Computed values

Task: estimate the r²SCAN0 result for Ga4BaSe7 (Pc).
Answer: formation energy -1.13 eV/atom

Task: estimate the r²SCAN+D4 result for NiAs-type PbPt.
Answer: formation energy -0.29 eV/atom
In experiments on PbPt (P63/mmc), the formation enthalpy is -69.39 kJ/mol (high-temperature direct synthesis calorimetry).

Task: estimate the rVV10 result for stannite ZnCu2GeSe4 (I-42m).
Answer: formation energy -0.33 eV/atom

Q: What does PET-OMATPES (a learned potential that was trained on r²SCAN), at its own relaxed structure and not DFT's give for hexagonal P4O10 (R3c)?
A: The formation energy is -2.06 eV/atom.
When it is measured, the formation enthalpy is -713.2 kcal/mol (hexagonal (H form), 298 K).